Computed values

Within WC, GaAuSe2 (C2) is found to have a calculated lowest direct bandgap of 1.660 eV.

Na2Al2OSe3 (C2) was studied in HSE06, where its calculated lowest direct bandgap equals 3.719 eV, its hole effective mass m_h* harmonically averaged over directions equals 1.080 m_0, its modulus of rigidity (Hill average) equals 15.92 GPa, its Hill-averaged Young's modulus equals 41.51 GPa, its Poisson's ratio (Voigt–Reuss–Hill average) equals 0.304 and its longitudinal wave velocity of the polycrystalline aggregate equals 4.139 km/s.

ZnCdSSe (R3m) (-4.5% uniaxial strain along [0001], other dimensions held) was studied in HSE06, where its calculated lowest direct bandgap equals 1.856 eV. Experiment gives Cd0.5Zn0.5S0.5Se0.5 (wurtzite, P63mc) a band gap of 2.45 eV (film, 300 K, optical transmission).

HfOSe (P4/nmm) (on the lattice of HfOS) was studied in HSE06, where its calculated lowest direct bandgap equals 1.239 eV.

Within GW (G0W0@r²SCAN), GaBP2 (R3m) (+3% biaxial strain in the (0001) plane) is found to have a calculated lowest direct bandgap of 1.827 eV.

Within HSE06, AgF (P63/mmc) (-1.2% biaxial strain in the (0001) plane) (remark: doubtful: it relaxed to a cell whose proportions differ from the given one's by over 8%) is found to have a calculated lowest direct bandgap of 2.021 eV, a strain energy E_s of 0.603 meV per atom and a mean biaxial stress (tension positive) of -0.536 GPa. In the lab, unstrained AgF (Fm-3m) shows a smallest direct gap of 4.63 eV (single crystal, direct transition at zone centre).

In3Sc4N7 (Immm) was studied in HISS, where its calculated lowest direct bandgap equals 3.223 eV.

Pb2SnSTe2 (P3m1) (at 6 GPa) was studied in PBEsol (remark: doubtful: the gap is so narrow that the bands may be crossed or inverted), where its calculated lowest direct bandgap equals 0.145 eV.

Within PBEsol, dilithium peroxide (C2/m) (-1.2% uniaxial strain along [010]) is found to have a calculated lowest direct bandgap of 2.790 eV. Measurements on unstrained LiO (P63/mmc) find an optical gap of 3.0 eV (powder, 295 K, UV/Vis diffuse reflectance).

OsCs2O2F4 (C2/m) (+1.2% uniaxial strain along [001]) was studied in AM05, where its calculated lowest direct bandgap equals 1.250 eV.

GaCuI4 (I-4) (on the lattice of CuAlI4) was studied in HSE06, where its calculated lowest direct bandgap equals 2.938 eV.

Within r²SCAN0, 1T-hafnium disulphide is found to have a calculated lowest direct bandgap of 3.709 eV.

Within LDA, InGaAl2N4 (R-3m) (-3% uniaxial strain along [0001], other dimensions held) is found to have a calculated lowest direct bandgap of 2.399 eV.

Ga4C2SSe (I-4) (on the lattice of Al4C2SSe) was studied in HSE06, where its calculated lowest direct bandgap equals 2.183 eV.

Within M06-2X, hexagonal zinc(II) sulfide is found to have a calculated lowest direct bandgap of 6.166 eV. When it is measured, the band gap is 3.87 eV.

Within HSE06, Al4GaInN3P3 (Cm) (+3% uniaxial strain along [100]) is found to have a calculated lowest direct bandgap of 0.947 eV, a strain energy E_s of 7.464 meV per atom and a uniaxial normal stress (compression negative) of 5.096 GPa.